{"formula": "AgIn3Sb2Se2", "sg": "P-4m2", "xc": "HSE", "theoretical E_gap [eV]": 0.17}
{"formula": "CH7P7S4", "sg": "Pc", "xc": "r2SCAN+D3(BJ)", "electron effective mass m* [m₀]": 2.06}
{"formula": "VFe2Ni3", "sg": "P4/mmm", "case": "biaxial ε_∥ = +2.4%, (001) plane", "xc": "v2-sregTM", "net magnetization [μB/atom]": 1.12}
{"formula": "Mn6SSeTe4", "sg": "P3m1", "xc": "MACE-MPA-0 (machine-learned potential)", "lowest q = 0 optical phonon frequency ν_opt (minus sign if imaginary) [cm^-1]": 21.68}
{"formula": "β-copper aluminum oxide", "xc": "HSE", "V/N [Å³/atom]": 11.1, "observed": "CuAlO2 (R-3m): volume 10.04 Å³/atom (diffraction)"}
{"formula": "Pb3CdSe4", "sg": "I4/mmm", "case": "pressure: 2 GPa", "xc": "M06-SX", "theoretical E_g^dir [eV]": 0.636}
{"formula": "AuRhGeS4", "sg": "Imma", "case": "biaxial ε_∥ = -0.75%, (100) plane", "xc": "r²SCAN", "ΔE vs. the undeformed cell [meV atom⁻¹]": 1.245, "mean in-plane stress σ_∥ (positive = tensile) [GPa]": -1.362}
{"formula": "Ti3Ru2Cu", "sg": "P4/mmm", "case": "+0.8% axial strain in the [001] direction", "xc": "r²SCAN", "V/N [Å³/atom]": 14.5}
{"formula": "TaCuB", "sg": "Cmcm", "case": "pressure: 8 GPa", "xc": "PET-OMat-S (machine-learned potential)", "V/N [Å³/atom]": 11.2}
{"formula": "Pb3Cd3SeTe5", "sg": "Cm", "xc": "HSE", "theoretical E_g^dir [eV]": 0.640}
{"formula": "PtZr3S6Se2", "sg": "R-3m", "case": "-0.8% axial strain in the [0001] direction", "xc": "r²SCAN", "ΔE vs. the undeformed cell [meV atom⁻¹]": 0.378, "uniaxial stress (tension positive) [GPa]": -0.586}
{"formula": "CoTeBr", "sg": "P3m1", "xc": "DD-RSH-CAM", "theoretical E_g^dir [eV]": 2.548}
{"formula": "CsMg3CdP3", "sg": "Pmm2", "xc": "r2SCAN+D3(BJ)", "theoretical E_g^dir [eV]": 1.840}
{"formula": "Ti6RhCu", "sg": "I4/mmm", "xc": "LDA", "average DOS within approximately ±0.2 eV of the Fermi level [states/eV per atom]": 0.992}
{"formula": "Rh10HfGe5", "sg": "Pm", "xc": "HSE", "average DOS within approximately ±0.4 eV of the Fermi level [states/eV per atom]": 0.322}
{"formula": "La", "sg": "Im-3m", "xc": "vdW-DF2", "average DOS within approximately ±0.2 eV of the Fermi level [states/eV per atom]": 3.216, "average Fermi velocity [10⁵ m/s]": 2.562}
{"formula": "MnCo5Ga2", "sg": "I4/mmm", "xc": "PBEsol+DMFT", "highest long-lived on-site d-electron moment in the paramagnetic (PM) phase [Bohr magnetons]": 3.254, "highest instantaneous on-site magnetic moment of the d electrons [Bohr magnetons]": 3.483}
{"formula": "As3N5", "sg": "C2/c", "xc": "PET-OMAD-S+D3(BJ) (machine-learned potential)", "V/N [Å³/atom]": 15.3}
{"formula": "Hf3Fe4In", "sg": "R-3m", "xc": "MACE-MPA-0 (machine-learned potential)", "C44 [GPa]": 74.89, "Poisson's ratio (Hill)": 0.268, "v_L (polycrystal) [km s⁻¹]": 4.517, "transverse acoustic velocity v_T in polycrystalline form [km s⁻¹]": 2.545, "Debye temperature from elastic constants [K]": 338.7}
{"formula": "Sc2S3 (scandium(III) sulfide)", "sg": "Fddd", "case": "-0.8% axial strain in the [001] direction", "xc": "GGA-PBEsol", "V/N [Å³/atom]": 20.4}
{"formula": "Fe6PtNi", "sg": "Fm-3m", "xc": "EAM (force field)", "G_Hill [GPa]": 38.17, "aggregate Young's modulus Y (VRH) [GPa]": 104.9, "C11 [GPa]": 234.5, "C12 [GPa]": 52.42, "C13 [GPa]": 133.6, "C33 [GPa]": 149.0}
{"formula": "Lu3NbO7", "sg": "Pnma", "xc": "MACE-MPA-0+D3(BJ) (machine-learned potential)", "remark": "without LO-TO splitting", "ω_max(Γ) [cm^-1]": 894}
{"formula": "face-centered cubic xenon", "xc": "HSE12", "theoretical E_gap [eV]": 7.76, "observed": "band gap 9.33 eV (limit of the j=3/2 exciton series)"}
{"formula": "BeHgZn3Se5", "sg": "C2", "case": "C2 order with 50% unlike pairs", "xc": "PET-OMat-S (machine-learned potential)", "heat of formation [eV atom⁻¹]": -0.59}
{"formula": "MnRh2WO8", "sg": "Cmmm", "case": "biaxial ε_∥ = -3.6%, (100) plane", "xc": "OFR2", "average DOS within approximately ±0.4 eV of the Fermi level [states/eV per atom]": 0.364, "spin polarization near E_F [%]": 6.94, "highest spin magnetic moment among all atomic sites [Bohr magnetons]": 2.598}
{"formula": "MnFe8Ni3", "sg": "Pmmm", "xc": "PBEsol+DMFT", "highest long-lived on-site d-electron moment in the paramagnetic (PM) phase [Bohr magnetons]": 3.333, "highest instantaneous on-site magnetic moment of the d electrons [Bohr magnetons]": 3.544}
{"formula": "CuAg2N", "sg": "C2/m", "xc": "r²SCAN", "heat of formation [eV atom⁻¹]": 0.65}
{"formula": "Ta2Nb2MoP5", "sg": "P-6m2", "case": "P-6m2 order with 7% unlike pairs", "xc": "GGA-PBEsol", "heat of formation [eV atom⁻¹]": -1.00}
{"formula": "Ca3Au2Hg2Sb4", "sg": "P-3m1", "xc": "PET-OMAD-S (machine-learned potential)", "heat of formation [eV atom⁻¹]": -0.60}
{"formula": "VFe8", "sg": "I4/mmm", "case": "+1.5% biaxial (001) strain at constant perpendicular cell length", "xc": "GGA-PBEsol", "remark": "doubtful", "theoretical E_gap [eV]": 0.00}
{"formula": "CsOsBr6", "sg": "R-3m", "case": "pressure: 1 GPa", "xc": "HSE", "theoretical E_gap [eV]": 1.09}
{"formula": "ZrScAg8", "sg": "C2/m", "xc": "GGA-PBEsol", "V/N [Å³/atom]": 17.5}